Task: estimate the DFT-HSE06 result for La4O4Se3 (space group Amm2).
Answer: calculated least direct gap 2.28 eV
Experiment gives it an optical gap of 1.9 eV (roughly, at an unstated temperature, by diffuse reflectance).